{"formula": "CsCl-type PbTe", "xc": "r²SCAN+rVV10", "heat of formation [eV atom⁻¹]": -0.25, "experiment": "PbTe (Fm-3m): formation enthalpy -69.1 kJ/mol"}
{"formula": "TiWO5", "sg": "Cc, monoclinic", "case": "+1.6% biaxial strain in the (100) plane", "xc": "PBE", "electron effective mass [m_0]": 1.39}
{"formula": "LiNiGa2", "sg": "Fm-3m", "xc": "PBE", "volume per atom [Å³/atom]": 13.1}
{"formula": "PtNi3SiGe3", "sg": "Pm, monoclinic", "case": "-0.8% uniaxial strain along [001]", "xc": "PBEsol", "volume per atom [Å³/atom]": 13.6}
{"formula": "Zn3In2S6", "sg": "P3m1, trigonal", "case": "+3.6% biaxial strain in the (0001) plane, other dimensions held", "xc": "PBE+D3(BJ)", "remark": "doubtful: the gap is so narrow that the bands may be crossed or inverted", "calculated bandgap [eV]": 0.04, "experiment": "unstrained Zn3In2S6 (P3m1): band gap 2.8 eV (optical absorption)"}
{"formula": "ordered GeS0.8Se1.2", "sg": "P-3m1, trigonal", "case": "+1.2% biaxial strain in the (0001) plane", "xc": "vdW-DF-C09", "electronic density of states near the Fermi level (within about 0.4 eV) [states/eV per atom]": 0.271, "strain energy [meV atom⁻¹]": 2.132, "mean biaxial stress (tension positive) [GPa]": 1.223}
{"formula": "CuPtSb", "sg": "F-43m, cubic", "xc": "LDA", "elastic stiffness constant C44 [GPa]": 10.40, "Voigt-Reuss-Hill Poisson ratio ν_VRH": 0.486, "longitudinal wave speed cL in a polycrystal [km s⁻¹]": 3.644, "polycrystalline shear wave velocity [km s⁻¹]": 0.593, "elastic-constant Debye temperature TD [K]": 76.84}
{"formula": "Nb2WCN2", "sg": "P3m1, trigonal", "xc": "SevenNet-0 (machine-learned potential)", "Voigt–Reuss–Hill shear modulus [GPa]": 119.9, "Young's modulus (Voigt–Reuss–Hill average) [GPa]": 313.0, "elastic stiffness constant C11 [GPa]": 420.0, "elastic stiffness constant C12 [GPa]": 191.8, "elastic stiffness constant C13 [GPa]": 164.6, "elastic stiffness constant C33 [GPa]": 540.1}
{"formula": "ordered In0.4Al0.6As", "sg": "R3m, rhombohedral", "case": "+3% biaxial strain in the (0001) plane", "xc": "LDA", "hole effective mass mh* harmonically averaged over directions [m_0]": 0.114, "strain energy [meV atom⁻¹]": 18.28, "mean biaxial stress (tension positive) [GPa]": 3.914}
{"formula": "Ba2SnTiO6", "sg": "P4/mmm, tetragonal", "case": "at 8 GPa", "xc": "CHGNet 0.3.0 (machine-learned potential)", "volume per atom [Å³/atom]": 13.3}
{"formula": "2H-WSe2", "sg": "P6_3/mmc, hexagonal", "xc": "rVV10", "volume per atom [Å³/atom]": 21.2, "experiment": "volume 20.15 Å³/atom (diffraction)"}
{"formula": "In", "sg": "P6/mmm, hexagonal", "xc": "PBE", "electronic density of states near the Fermi level (within about 0.2 eV) [states/eV per atom]": 0.559, "average electron speed at the Fermi level [10⁵ m/s]": 13.01}
{"formula": "ordered W0.5Mo0.5SSe", "sg": "P3m1, trigonal", "case": "+4.5% biaxial strain in the (0001) plane", "xc": "GFN1-xTB (tight binding)", "calculated bandgap [eV]": 0.37, "experiment": "W0.5Mo0.5SSe (alloy, P63/mmc): optical gap 1.74 eV (nanostructure, UV-Vis absorbance)"}
{"formula": "ordered ScIn0.5Ga0.5O3", "sg": "P-3m1, trigonal", "case": "-0.8% biaxial strain in the (0001) plane", "xc": "rev-vdW-DF2", "calculated bandgap [eV]": 2.34}
{"formula": "ordered W0.5Mo0.5GeSi", "sg": "Cm, monoclinic", "case": "-3% biaxial strain in the (010) plane", "xc": "revTPSS", "electronic density of states near the Fermi level (within about 0.4 eV) [states/eV per atom]": 0.166}
{"formula": "MgZn5O6", "sg": "P3m1", "case": "+2% biaxial strain in the (0001) plane", "xc": "PET-OMAD-S (machine-learned potential)", "strain energy [meV atom⁻¹]": 6.089, "mean biaxial stress (tension positive) [GPa]": 3.997}
{"formula": "Ni2H", "sg": "R-3m, rhombohedral", "case": "spins alternating (11-20) planes", "xc": "PBE", "remark": "doubtful", "electronic density of states near the Fermi level (within about 0.4 eV) [states/eV per atom]": 1.056}
{"formula": "ordered In1.5Ga0.5O3", "sg": "R32, rhombohedral", "case": "R32 order with 38% unlike pairs", "xc": "HSE06@PBE", "calculated bandgap [eV]": 2.66}
{"formula": "CdInAlO4", "case": "two-dimensional structure", "xc": "PBE", "remark": "doubtful", "electron affinity [eV]": 4.56}
{"formula": "Tc2N3F3", "sg": "C2, monoclinic", "xc": "rev-vdW-DF2", "remark": "doubtful", "electronic density of states near the Fermi level (within about 0.2 eV) [states/eV per atom]": 0.140}
{"formula": "δ-GaSe", "sg": "P63mc", "case": "+1% uniaxial strain along [11-20]", "xc": "LDA", "electron effective mass [m_0]": 0.10, "experiment": "unstrained GaSe (phase not stated): electron mass 0.3 m_e (along c, direct-gap conduction band minimum)"}
{"formula": "hexagonal K3Sb", "xc": "PET-OMAD-S (machine-learned potential)", "volume per atom [Å³/atom]": 41.7, "experiment": "volume 42.02 Å³/atom (diffraction)"}
{"formula": "ordered Sc0.5In0.5N", "sg": "Imma, orthorhombic", "xc": "PBE", "remark": "doubtful", "hole effective mass mh* harmonically averaged over directions [m_0]": 0.591}
{"formula": "MgGeO2", "sg": "C2/m, monoclinic", "xc": "LDA", "hole effective mass mh* harmonically averaged over directions [m_0]": 0.684}
{"formula": "Fe2OSe", "sg": "Cmmm, orthorhombic", "case": "-1% biaxial strain in the (001) plane", "xc": "PBEsol", "electronic density of states near the Fermi level (within about 0.4 eV) [states/eV per atom]": 1.042, "maximum local spin moment [μB]": 2.471, "strain energy [meV atom⁻¹]": 1.407, "mean biaxial stress (tension positive) [GPa]": -2.050}
{"formula": "zinc-blende CdTe", "sg": "F-43m", "case": "+1.2% uniaxial strain along [110]", "xc": "revPBE", "electron effective mass [m_0]": 0.07, "experiment": "unstrained CdTe (F-43m): electron mass 0.11 m_e (density-of-states)"}
{"formula": "Li3PS4", "sg": "I-42m, tetragonal", "case": "+2% uniaxial strain along [110]", "xc": "PBEsol", "a-axis length [Å]": 5.602, "length of lattice vector c [Å]": 9.801, "calculated density [g/cm^3]": 1.944, "average nearest-neighbour interatomic distance [Å]": 2.196, "minimum first-shell distance around P [Å]": 2.054, "d_max from P to its first coordination shell [Å]": 2.056}
{"formula": "GaScAl2O6", "sg": "I-42m, tetragonal", "xc": "MACE-MPA-0 (machine-learned potential)", "volume per atom [Å³/atom]": 9.6}
{"formula": "SnReS2Se2", "sg": "P3m1", "xc": "r²SCAN+rVV10", "calculated bandgap [eV]": 0.00}
{"formula": "CaLa2Cu2O6", "sg": "I4/mmm", "xc": "SevenNet-0 (machine-learned potential)", "Voigt–Reuss–Hill shear modulus [GPa]": 42.36, "Young's modulus (Voigt–Reuss–Hill average) [GPa]": 114.3, "elastic stiffness constant C11 [GPa]": 240.5, "elastic stiffness constant C12 [GPa]": 88.63, "elastic stiffness constant C13 [GPa]": 72.70, "elastic stiffness constant C33 [GPa]": 200.8}
{"formula": "Nb5N6", "sg": "P6_3/mcm, hexagonal", "xc": "MACE-MPA-0 (machine-learned potential)", "volume per atom [Å³/atom]": 11.3, "experiment": "volume 11.02 Å³/atom (diffraction)"}
{"formula": "FePtPdNi", "sg": "Pmmm, orthorhombic", "xc": "PBEsol", "electronic density of states near the Fermi level (within about 0.2 eV) [states/eV per atom]": 0.855, "average electron speed at the Fermi level [10⁵ m/s]": 3.182, "spin polarization around the Fermi energy [%]": -53.73, "maximum local spin moment [μB]": 3.092}